DFT results

AM05 predicts that V<sub>Cd</sub>[0] in trigonal ordered Cs<sub>0.5</sub>Rb<sub>0.5</sub>Cd<sub>0.5</sub>Hg<sub>0.5</sub>Sb in No. 156 (vs. pure elements, 24 atoms/cell) (remark: doubtful: it includes the strain energy of another functional's geometry) has a formation energy E<sub>f</sub> of 1.48 eV. r2SCAN+SOC predicts that V<sub>Zn</sub>[0] in orthorhombic La<sub>3</sub>ZnO (lanthanum zinc oxide) in No. 74 (vs. pure elements, 30 atoms/cell) (remark: doubtful: it includes the strain energy of another functional's geometry) has a formation energy E<sub>f</sub> of 1.68 eV. LDA gives a (101)-oriented film of CoIn<sub>2</sub> intermetallic (roughly 8 Å in thickness, outermost Co sites occupied by Ir) a D(E) averaged from about 0.2 eV below to about 0.2 eV above E<sub>F</sub> of 0.722 states/eV per atom, a DOS spin polarization near E<sub>F</sub> of -1.99 % and a maximum local spin moment of 0.241 μB. HSE06 gives V<sub>K</sub>[0] in tetragonal ordered Cs<sub>0.5</sub>K<sub>0.5</sub>InPb in No. 99 (24-atom simulation cell) (remark: doubtful) a D(E) averaged from about 0.4 eV below to about 0.4 eV above E<sub>F</sub> of 0.297 states/eV per atom. r2SCAN gives the (110) face of tetragonal TaCoAl<sub>2</sub> intermetallic in No. 123 (t<sub>film</sub> = 8.0 Å) an average nearest-neighbor distance ⟨d<sub>NN</sub>⟩ of 2.516 Å, a film thickness (nucleus to nucleus) of 6.115 Å and a shortest interatomic distance of 2.430 Å. HISS gives Ga<sub>B</sub> in a sheet of BSe (boron monoselenide) (1 in every 32 substituted) a computed largest E<sub>g</sub> near the Fermi energy of 4.150 eV and a computed energy of the lowest unoccupied state relative to the highest occupied state of 4.150 eV. r2SCAN gives güggenite (MgCu<sub>2</sub>O<sub>3</sub>) a volume of 10.0 Å3/atom. In experiments on it, the volume is 9.94 Å³/atom (diffraction). r2SCAN gives monoclinic Be<sub>2</sub>ZnCd<sub>2</sub>SSe<sub>4</sub> in No. 8 an E<sub>f</sub> of -0.81 eV/atom. r2SCAN gives the (010) face of orthorhombic NbRhNi intermetallic in No. 38 (t<sub>film</sub> = 5.4 Å) an average nearest-neighbor distance ⟨d<sub>NN</sub>⟩ of 2.527 Å, a film thickness (nucleus to nucleus) of 3.539 Å and a shortest interatomic distance of 2.465 Å. PBEsol gives orthorhombic MoPd<sub>5</sub> intermetallic in No. 65 a volume of 14.6 Å3/atom. r2SCAN predicts that Cl substituting for O in magnetite (Fe3O4) in Fd-3m (1 in 16) has a D(E) averaged from about 0.4 eV below to about 0.4 eV above E<sub>F</sub> of 0.445 states/eV per atom, a DOS spin polarization near E<sub>F</sub> of -99.88 %, a cell spin magnetic moment of 55 μB and a maximum local spin moment of 3.983 μB. SG4 predicts that Ag<sub>Pt</sub> (site 4 of 4) in tetragonal Pt<sub>9</sub>CuSn<sub>2</sub> intermetallic in No. 123 (1 in every 18 substituted) has a D(E) averaged from about 0.4 eV below to about 0.4 eV above E<sub>F</sub> of 0.710 states/eV per atom. DD-r2SCANH gives In<sub>Ga</sub> (site 1 of 4) in orthorhombic Ga<sub>6</sub>P<sub>2</sub>As<sub>3</sub>Sb in No. 25 (1 in every 12 substituted) a computed largest E<sub>g</sub> near the Fermi energy of 1.047 eV and a computed energy of the lowest unoccupied state relative to the highest occupied state of 1.047 eV. B3LYP predicts that cubic CaCu<sub>3</sub>Si<sub>4</sub>O<sub>12</sub> in No. 204 has a ν<sub>VRH</sub> of 0.223, an isotropic aggregate V<sub>P</sub> of 9.766 km s⁻¹, a shear sound speed (polycrystalline) of 5.829 km s⁻¹ and a Debye temperature from elastic wave velocities of 940.5 K. PBEsol gives monoclinic RbNaCuP (rubidium sodium copper phosphide) in No. 11 a cell length a of 6.137 Å, a lattice constant b of 5.255 Å, a unit cell dimension c of 6.377 Å, a mass density of 3.340 g cm⁻³, an average nearest-neighbor distance ⟨d<sub>NN</sub>⟩ of 2.683 Å and a conventional-cell β of 101.1 deg. PET-OMat-S (machine-learned potential) predicts that the (110) surface of LuFeNO in P4/mmm (6.9 Å film) has a surface energy per unit area of 0.84 J/m². r2SCAN gives Ni<sub>Sc</sub>[0] in L21 ScNi<sub>2</sub>Ga (vs. pure elements, 32 atoms/cell) a formation energy E<sub>f</sub> of 1.67 eV. r2SCAN gives V<sub>Ru</sub>[0] in tetragonal ScZrRuAg intermetallic in No. 99 (32-atom simulation cell) an average outward breathing displacement of the defect's nearest neighbours of -0.035 Å and a max. displacement of host atoms of 0.082 Å. PET-OMat-S (machine-learned potential) gives a neutral Rh vacancy in ScRhNi4 in F-43m (24-atom cell, from the pure elements) a formation energy E<sub>f</sub> of 1.59 eV. v2-sregTM gives rhombohedral MgPd<sub>4</sub>Sn<sub>2</sub> intermetallic in No. 166 a D(E) averaged from about 0.4 eV below to about 0.4 eV above E<sub>F</sub> of 0.472 states/eV per atom. HSE06 gives the (101) surface of CaZn4Al2 in I4/mmm (8.2 Å film) a work function of 4.37 eV. LDA gives hexagonal SrPtSb (strontium platinum antimonide) in No. 187 (remark: doubtful: it includes the strain energy of another functional's geometry) an E<sub>f</sub> of -0.94 eV/atom. TM gives V<sub>W</sub>[0] (site 1 of 3) in orthorhombic ordered TaW<sub>2.5</sub>Mo<sub>0.5</sub> in No. 55 (vs. pure elements, 32 atoms/cell) (remark: doubtful: it includes the strain energy of another functional's geometry) a formation energy E<sub>f</sub> of 4.31 eV. rSCAN gives Mo2AlN in P63/mmc a D(E) averaged from about 0.4 eV below to about 0.4 eV above E<sub>F</sub> of 0.600 states/eV per atom. PBEsol gives a neutral C interstitial in CoPt6Sn in P4/mmm (32-atom cell, from the pure elements) (remark: doubtful) a formation energy E<sub>f</sub> of 2.41 eV. HSE06 predicts that Al5Ga3Ge4O20 in P1 has a computed band gap of 5.17 eV. PBEsol predicts that V<sub>Ca</sub>[0] in hexagonal CaCuSb (calcium copper antimonide) in No. 194 (vs. pure elements, 24 atoms/cell) has a formation energy E<sub>f</sub> of 3.35 eV. PBEsol predicts that a (001) film of LiInF3 (about 13 Å thick (on the ordered crystal's own axes), with Tl for the outermost In) has a D(E) averaged from about 0.2 eV below to about 0.2 eV above E<sub>F</sub> of 0.226 states/eV per atom. HSE06+D3(BJ) predicts that orthorhombic AuHS in No. 39 has a computed largest E<sub>g</sub> near the Fermi energy of 2.550 eV and a computed energy of the lowest unoccupied state relative to the highest occupied state of 2.550 eV. PBEsol+D3(BJ) gives K2MgSnTe4 in I-42m a computed band gap of 0.98 eV. PBEsol predicts that monoclinic Li<sub>3</sub>LaAg<sub>2</sub>Au<sub>2</sub> intermetallic in No. 12 has a volume of 18.5 Å3/atom. r2SCAN gives the (001) face of monoclinic KNaZnO<sub>2</sub> (potassium sodium zinc oxide) in No. 15 (t<sub>film</sub> = 8.9 Å) a VBM depth below vacuum of 3.79 eV.